Relaxed structures from a DFT study of interstitial P in BAs (F-43m)

They can include metastable forms and reference structures, such as a clean host or a free molecule. Learned potentials proposed many of the starting structures, and made any amorphous part.

A periodic cell (As27B27P, charge +3), relaxed in r2SCAN:
55
Lattice="-7.1767 0 7.1767 0 7.1767 7.1767 -7.1767 7.1767 0" pbc="T T T"
B -2.36 2.359 0.044
B -4.815 4.814 0.044
B -7.177 7.174 0.018
B -2.363 0.039 2.374
B -4.782 2.394 2.401
B -0.037 2.363 2.373
B -7.139 4.809 2.374
B -2.395 4.778 2.401
B -4.813 7.135 2.375
As -3.588 3.586 3.583
As -5.974 5.969 3.594
As -8.379 8.381 3.594
B -4.821 0.03 4.829
B -7.147 2.356 4.828
B -2.399 2.398 4.783
B -4.778 4.774 4.784
B -0.03 4.817 4.828
B -2.357 7.144 4.827
B -7.176 7.175 4.768
As -5.975 3.593 5.974
As -8.345 6.005 5.991
As -3.596 5.972 5.975
As -6.007 8.345 5.99
As -10.756 8.378 5.976
As -8.378 10.756 5.974
B -4.818 2.358 7.154
B -7.179 4.765 7.173
B -2.359 4.814 7.154
B -9.584 7.172 7.173
B -4.769 7.176 7.173
B -7.174 9.583 7.173
As -10.763 10.761 8.217
As -5.995 5.991 8.339
As -8.358 8.358 8.338
As -8.375 3.596 8.377
As -10.754 5.976 8.376
As -13.163 8.364 8.378
As -3.599 8.375 8.376
As -5.978 10.754 8.376
As -8.367 13.161 8.379
B -4.789 4.788 9.572
B -7.177 7.175 9.579
B -9.566 9.562 9.572
As -8.374 5.976 10.751
As -10.766 8.21 10.77
As -5.98 8.374 10.751
As -13.316 10.764 10.769
P -10.767 10.772 10.766
As -8.216 10.763 10.768
As -10.763 13.321 10.771
B -9.58 11.945 11.95
B -11.948 9.577 11.951
As -8.365 8.363 13.173
As -13.164 13.162 13.172
As -10.765 10.761 13.324

A periodic cell (As27B27P, charge +2, atomic moments summing to 0.6 μB), relaxed in r2SCAN with forces of up to 0.21 eV/Å left:
55
Lattice="-7.1767 0 7.1767 0 7.1767 7.1767 -7.1767 7.1767 0" pbc="T T T"
B -2.361 2.361 0.033
B -4.815 4.812 0.033
B -7.176 7.175 0.005
B -2.358 0.058 2.372
B -4.781 2.396 2.397
B -0.055 2.358 2.371
B -7.122 4.814 2.371
B -2.396 4.777 2.397
B -4.816 7.116 2.373
As -3.588 3.586 3.586
As -5.969 5.965 3.593
As -8.383 8.385 3.593
B -4.807 0.039 4.821
B -7.139 2.368 4.822
B -2.4 2.399 4.793
B -4.776 4.774 4.793
B -0.037 4.804 4.821
B -2.369 7.134 4.821
B -7.177 7.175 4.766
As -5.973 3.589 5.984
As -8.348 6.002 5.988
As -3.592 5.97 5.985
As -6.005 8.348 5.988
As -10.761 8.379 5.986
As -8.38 10.76 5.984
B -4.808 2.369 7.167
B -7.18 4.771 7.175
B -2.369 4.804 7.167
B -9.578 7.172 7.176
B -4.775 7.178 7.176
B -7.173 9.578 7.175
As -10.764 10.762 8.249
As -8.38 3.593 8.369
As -10.757 5.97 8.368
As -5.989 5.985 8.354
As -13.165 8.362 8.376
As -8.363 8.364 8.354
As -3.596 8.38 8.367
As -5.974 10.757 8.369
As -8.365 13.164 8.376
B -7.176 7.174 9.572
B -9.595 9.586 9.624
B -11.935 11.941 9.624
As -8.374 5.974 10.75
As -10.769 8.192 10.748
As -5.979 8.375 10.75
As -13.331 10.758 10.749
As -8.2 10.767 10.749
As -10.759 13.338 10.747
P -10.768 10.768 10.821
B -11.957 9.568 11.924
B -9.572 11.959 11.923
As -8.368 8.365 13.154
As -13.162 13.161 13.154
As -10.765 10.764 13.316

A periodic cell (As27B27P, charge +3), relaxed in HSE06:
55
Lattice="-7.1767 0 7.1767 0 7.1767 7.1767 -7.1767 7.1767 0" pbc="T T T"
B -2.362 2.36 0.041
B -4.814 4.812 0.041
B -7.177 7.175 0.017
B -2.364 0.035 2.375
B -4.782 2.394 2.4
B -0.034 2.363 2.374
B -7.143 4.809 2.375
B -2.395 4.779 2.4
B -4.811 7.138 2.376
As -3.588 3.587 3.585
As -5.974 5.97 3.59
As -8.378 8.38 3.59
B -4.818 0.028 4.826
B -7.148 2.359 4.827
B -2.397 2.397 4.785
B -4.779 4.777 4.785
B -0.028 4.815 4.826
B -2.361 7.146 4.825
B -7.177 7.175 4.767
As -5.975 3.591 5.975
As -8.344 6.005 5.992
As -3.594 5.972 5.976
As -6.009 8.345 5.992
As -10.759 8.377 5.977
As -8.378 10.759 5.975
B -4.816 2.361 7.157
B -7.178 4.764 7.175
B -2.362 4.811 7.157
B -9.585 7.173 7.175
B -4.768 7.177 7.175
B -7.175 9.585 7.175
As -10.764 10.761 8.227
As -5.995 5.993 8.339
As -8.356 8.357 8.339
As -8.375 3.592 8.376
As -10.758 5.975 8.376
As -13.162 8.365 8.376
As -3.596 8.374 8.376
As -5.978 10.758 8.377
As -8.368 13.161 8.375
B -4.793 4.79 9.569
B -7.176 7.174 9.583
B -9.561 9.559 9.569
As -8.374 5.976 10.754
As -10.766 8.219 10.769
As -5.979 8.374 10.754
As -13.308 10.762 10.769
P -10.766 10.77 10.764
As -8.223 10.762 10.768
As -10.764 13.312 10.769
B -11.95 9.577 11.952
B -9.579 11.947 11.952
As -8.366 8.364 13.169
As -13.164 13.162 13.17
As -10.765 10.762 13.315

A periodic cell (As27B27P, charge +2, net moment 1 μB), relaxed in HSE06 with forces of up to 0.26 eV/Å left:
55
Lattice="-7.1767 0 7.1767 0 7.1767 7.1767 -7.1767 7.1767 0" pbc="T T T"
B -2.364 2.364 0.027
B -4.811 4.809 0.028
B -7.176 7.174 0.001
B -2.361 0.056 2.372
B -4.779 2.397 2.396
B -0.052 2.36 2.372
B -7.125 4.812 2.372
B -2.397 4.776 2.396
B -4.815 7.118 2.373
As -3.588 3.587 3.588
As -5.971 5.966 3.588
As -8.382 8.384 3.588
B -4.803 0.038 4.819
B -7.14 2.372 4.818
B -2.398 2.397 4.793
B -4.779 4.776 4.793
B -0.036 4.801 4.819
B -2.373 7.135 4.818
B -7.176 7.175 4.765
As -5.971 3.586 5.986
As -8.346 6.004 5.99
As -3.589 5.968 5.987
As -6.007 8.346 5.991
As -10.764 8.382 5.987
As -8.382 10.764 5.986
B -4.806 2.371 7.174
B -7.178 4.771 7.176
B -2.371 4.802 7.174
B -9.579 7.174 7.177
B -4.774 7.176 7.176
B -7.175 9.578 7.176
As -10.764 10.763 8.264
As -8.379 3.59 8.367
As -10.759 5.97 8.366
As -5.992 5.988 8.353
As -13.166 8.36 8.376
As -8.361 8.362 8.354
As -3.594 8.38 8.366
As -5.973 10.759 8.367
As -8.363 13.166 8.376
B -7.176 7.175 9.576
B -9.592 9.583 9.624
B -11.938 11.944 9.624
As -10.769 8.197 10.747
As -13.324 10.758 10.748
As -8.208 10.767 10.748
As -10.76 13.332 10.746
As -8.375 5.973 10.751
As -5.977 8.376 10.751
P -10.768 10.767 10.836
B -11.963 9.56 11.925
B -9.567 11.965 11.926
As -8.368 8.366 13.15
As -13.16 13.159 13.15
As -10.765 10.762 13.301

A periodic cell (As27B27P, charge +3), relaxed in DD-RSH-CAM:
55
Lattice="-7.1767 0 7.1767 0 7.1767 7.1767 -7.1767 7.1767 0" pbc="T T T"
B -2.361 2.36 0.041
B -4.814 4.812 0.041
B -7.177 7.175 0.018
B -2.364 0.035 2.376
B -4.782 2.394 2.4
B -0.034 2.364 2.374
B -7.143 4.809 2.375
B -2.395 4.779 2.401
B -4.811 7.138 2.377
As -3.588 3.587 3.584
As -5.974 5.97 3.59
As -8.378 8.38 3.591
B -4.818 0.028 4.827
B -7.148 2.358 4.827
B -2.398 2.397 4.785
B -4.779 4.776 4.785
B -0.028 4.815 4.827
B -2.36 7.146 4.826
B -7.177 7.175 4.767
As -5.975 3.592 5.975
As -8.344 6.005 5.992
As -3.595 5.972 5.976
As -6.01 8.344 5.991
As -10.759 8.377 5.976
As -8.378 10.758 5.975
B -4.816 2.361 7.157
B -7.178 4.764 7.175
B -2.362 4.812 7.157
B -9.585 7.173 7.175
B -4.768 7.177 7.175
B -7.174 9.585 7.175
As -10.764 10.761 8.227
As -5.995 5.992 8.338
As -8.356 8.357 8.338
As -8.375 3.592 8.376
As -10.757 5.975 8.375
As -13.162 8.365 8.376
As -3.596 8.374 8.376
As -5.978 10.757 8.376
As -8.368 13.16 8.376
B -4.793 4.79 9.569
B -7.176 7.174 9.582
B -9.561 9.559 9.569
As -8.374 5.976 10.753
As -10.766 8.22 10.769
As -5.979 8.374 10.753
As -13.308 10.762 10.769
P -10.766 10.77 10.765
As -8.223 10.762 10.768
As -10.763 13.312 10.77
B -11.95 9.577 11.953
B -9.579 11.947 11.952
As -8.366 8.364 13.17
As -13.164 13.162 13.171
As -10.765 10.762 13.315

A periodic cell (As27B27P, charge +2, net moment 1 μB), relaxed in DD-RSH-CAM with forces of up to 0.26 eV/Å left:
55
Lattice="-7.1767 0 7.1767 0 7.1767 7.1767 -7.1767 7.1767 0" pbc="T T T"
B -2.364 2.364 0.028
B -4.811 4.809 0.028
B -7.176 7.174 0.002
B -2.361 0.055 2.372
B -4.779 2.397 2.397
B -0.052 2.36 2.372
B -7.125 4.812 2.372
B -2.397 4.776 2.396
B -4.815 7.119 2.373
As -3.588 3.587 3.588
As -5.97 5.966 3.588
As -8.383 8.384 3.588
B -4.804 0.038 4.819
B -7.141 2.372 4.819
B -2.398 2.397 4.793
B -4.779 4.776 4.793
B -0.035 4.801 4.819
B -2.372 7.136 4.819
B -7.176 7.175 4.765
As -5.972 3.586 5.985
As -8.346 6.005 5.99
As -3.589 5.968 5.986
As -6.007 8.346 5.991
As -10.763 8.382 5.987
As -8.382 10.763 5.985
B -4.806 2.371 7.174
B -7.179 4.771 7.176
B -2.371 4.803 7.174
B -9.579 7.173 7.177
B -4.774 7.176 7.177
B -7.175 9.579 7.176
As -10.764 10.763 8.262
As -8.38 3.591 8.367
As -10.758 5.969 8.367
As -5.992 5.987 8.352
As -13.166 8.361 8.376
As -8.361 8.362 8.352
As -3.595 8.381 8.366
As -5.973 10.759 8.367
As -8.363 13.165 8.376
B -7.176 7.175 9.576
B -9.592 9.583 9.623
B -11.939 11.944 9.623
As -10.769 8.199 10.747
As -13.322 10.758 10.748
As -8.21 10.767 10.748
As -10.76 13.33 10.746
As -8.375 5.973 10.75
As -5.977 8.376 10.75
P -10.768 10.767 10.836
B -11.963 9.56 11.926
B -9.567 11.965 11.926
As -8.369 8.367 13.15
As -13.16 13.159 13.15
As -10.765 10.762 13.301
